C5H5ClCuN3O2 (P21/c): theory against experiment

Volume: measured: 11.16 Å³/atom (100 K, diffraction) | calculated: r2SCAN+rVV10 10.63 Å³/atom